Calculated properties

| Compound | Space group | measured | Functional | Result |
|---|---|---|---|---|
| cubic F3LiPb | Pm-3m | - | PET-MAD-S 1.6 (machine-learned potential) | enthalpy of formation -2.81 eV atom⁻¹ |
| 3R-calcium disilicide | - | CaSi2 (P-3m1): volume = 22.25 Å³/atom (diffraction) | LDA | mean atomic volume 21.2 Å³ per atom |